First-principles data

Ti<sub>2</sub>NbMoSe<sub>8</sub> [Cm], neutral V<sub>Se</sub> (site 6 of 8), 24 atoms per supercell; r2SCAN (remark: doubtful); N(E) within ~0.4 eV of E<sub>F</sub> 0.345 states/eV per atom; spin polarization ratio near the Fermi energy 20.03 %; net spin magnetisation per cell 2.158 Bohr magnetons; maximum local spin moment 0.707 Bohr magnetons
V<sub>3</sub>Rh<sub>5</sub> [Amm2]; r2SCAN; lattice constant a 4.296 Å; b-axis length 5.403 Å; unit-cell parameter c 9.286 Å; mass density 10.28 g cm⁻³; mean nearest-neighbor separation 2.620 Å; mean Rh–neighbor distance (12 nearest neighbors) 2.673 Å [measured: a = 4.32, b = 5.42, c = 9.276 Å (on the paper's own axes)]